Compound  Symmetry  System  Method  Result  lab value
NbWV2S8  P-6m2  spins ferromagnetic  DFT-LDA  density of states N(E) averaged over approximately EF ± 0.4 eV 0.557 states/eV per atom; maximum atom-resolved spin moment 0.003 μB  -
CSi₅  P6̄m2  -  AM05  density of states N(E) averaged over approximately EF ± 0.4 eV 0.132 states/eV per atom  -
In₃Al₃N₄Sb₂  P3m1  -  r2SCAN meta-GGA  density of states N(E) averaged over approximately EF ± 0.4 eV 0.194 states/eV per atom  -
TaW₂MoS₈  Pmm2  -  r2SCAN meta-GGA  density of states N(E) averaged over approximately EF ± 0.4 eV 0.213 states/eV per atom  -
kagome LuMn₆Sn₆  P6/mmm  -  r2SCAN meta-GGA  density of states N(E) averaged over approximately EF ± 0.4 eV 0.675 states/eV per atom; degree of spin polarisation around EF -33.51 %; maximum atom-resolved spin moment 3.182 μB  ordered moment 2.15 μB (for Mn, roughly, at 2 K, by neutron diffraction)
Al₃B₅As₈  Cm  +2% biaxial strain in the (010) plane  r2SCAN meta-GGA  density of states N(E) averaged over approximately EF ± 0.4 eV 0.100 states/eV per atom; energy difference ΔE with respect to the unstrained lattice 9.445 meV atom⁻¹; mean in-plane stress (negative in compression) 4.051 GPa  -
SrMnTiSe4  Imma  -3% biaxial strain in the (001) plane  DFT (PBEsol)  density of states N(E) averaged over approximately EF ± 0.4 eV 0.260 states/eV per atom; degree of spin polarisation around EF 40.75 %; maximum atom-resolved spin moment 4.057 μB; energy difference ΔE with respect to the unstrained lattice 10.94 meV atom⁻¹; mean in-plane stress (negative in compression) -2.364 GPa  -
WMo₂N₃  Cmc2₁  at 2.5 GPa  WC  density of states N(E) averaged over approximately EF ± 0.4 eV 0.464 states/eV per atom  -
AlB₅P₆  Amm2  -  optB88-vdW  density of states N(E) averaged over approximately EF ± 0.4 eV 0.060 states/eV per atom  -
Ru11Rh  Amm2  +2.4% biaxial strain in the (010) plane, other dimensions held  r2SCAN+D3(BJ)  density of states N(E) averaged over approximately EF ± 0.4 eV 0.863 states/eV per atom; energy difference ΔE with respect to the unstrained lattice 37.97 meV atom⁻¹; mean in-plane stress (negative in compression) 17.68 GPa  -
Cu₄Zn₄AsP₃  P4̄3m  -3% biaxial strain in the (001) plane  DFT-LDA  density of states N(E) averaged over approximately EF ± 0.4 eV 0.098 states/eV per atom; mean in-plane stress (negative in compression) -3.581 GPa  -
CoAg₃Cu₂Sn₆  P3̄m1  +3% uniaxial strain along [11-20]  DFT-LDA  density of states N(E) averaged over approximately EF ± 0.4 eV 0.471 states/eV per atom  -
GaSc₂B₃Sb₆  P3m1  -  DFT (PBEsol)  density of states N(E) averaged over approximately EF ± 0.4 eV 0.685 states/eV per atom  -
Ta₄Co₇Ag  C2/m  -  r2SCAN meta-GGA  density of states N(E) averaged over approximately EF ± 0.4 eV 1.205 states/eV per atom  -
Ti₅S₈  C2/m  -  TPSS  density of states N(E) averaged over approximately EF ± 0.4 eV 0.562 states/eV per atom  -
Co₂Pd₃Ni₃Ge₈  Pm  +1.6% biaxial strain in the (100) plane, other dimensions held  r2SCAN meta-GGA  density of states N(E) averaged over approximately EF ± 0.4 eV 0.362 states/eV per atom  -